Calculated properties

compound; symmetry; system; theory; remark; result; observed
In2Ga4As5Sb; Pm; -; vdW-DF-cx; -; calculated occupied-unoccupied gap 0.000 eV; -
Zr-Pd-Al compound ZrPd4Al3; R-3m, #166; (10-10) surface, 6.3 Å thick film; PBEsol; -; workfunction 4.04 eV; -
potassium chromium sulfide (KCrS2); R3m, #160; Pt_{Cr} center, 1 of 7 replaced; PBEsol; -; "total spin magnetic moment of the cell 17 μ_B; largest atomic spin magnetic moment 2.760 μ_B"; -
CsCl-type FeAl; -; -; HSE06; -; "D(E) averaged from about 0.4 eV below to about 0.4 eV above E_F 0.752 states/eV per atom; spin polarization near E_F -83.27 %; largest atomic spin magnetic moment 0.984 μ_B"; ordered moment = 0 μB (for Fe)
InAlPSb(010) surface; Cc, #9; 17.0 Å thick film; LDA; -; ionization potential (IP) 5.12 eV; -
Mg-La-Zn compound Mg4LaZn; Pmma, #51; neutral Va_{Mg} center (next to 2 La, 8 Mg and 2 Zn), pure-element reservoirs, 24-atom supercell; PET-OMAD-S (machine-learned potential); -; formation energy E_f 0.86 eV; -
SrCuGaN; P4/nmm; neutral Sr vacancy, 32-atom cell, from the pure elements; OFR2; doubtful: it includes the strain energy of another functional's geometry; formation energy E_f 4.36 eV; -
Zr-Ti-Zn compound Zr4TiZn; P4/mmm, #123; (101) surface, 6.0 Å thick film; r2SCAN; -; "mean nearest-neighbour distance 2.941 angstrom; slab thickness d between the centres of the outermost atoms 5.037 angstrom; minimum interatomic distance 2.896 angstrom"; -
CrRu5Si4; P4/mmm; -; HSE06; "not the ground state; doubtful: it includes the strain energy of another functional's geometry"; ΔH_f -0.68 eV atom⁻¹; -
thallium zirconium selenide (Tl4ZrSe4); C2/m, #12; -; LDA; doubtful: it includes the strain energy of another functional's geometry; ΔH_f -0.66 eV atom⁻¹; -
Mo-Ag compound Mo3Ag; Cmmm, #65; (010) surface, 6.5 Å thick film; HSE06; -; workfunction 4.61 eV; -
YSi3; I4/mmm; W substituting for Y (17-fold site), 1 in 8; HSEsol; -; D(E) averaged from about 0.4 eV below to about 0.4 eV above E_F 0.322 states/eV per atom; -
Zr-Pd-In compound ZrPd14In; P4/mmm, #123; neutral Va_{Pd} center (site 2 of 5), pure-element reservoirs, 32-atom supercell; r2SCAN+SOC; doubtful: it includes the strain energy of another functional's geometry; formation energy E_f 1.13 eV; -
V-Fe-Pt compound VFe2Pt3; P4/mmm, #123; -; PBEsol; -; lowest optical phonon frequency at Γ (imaginary shown as negative) 67.71 cm^-1; -
AlAsO4(100) surface; Cmmm, #65; 9.0 Å thick film; LDA; -; workfunction 7.89 eV; -
cesium palladium sulfide (Cs2PdS2); Cmc2_1, #36; -; r2SCAN+D3(BJ); -; ΔH_f -1.09 eV atom⁻¹; -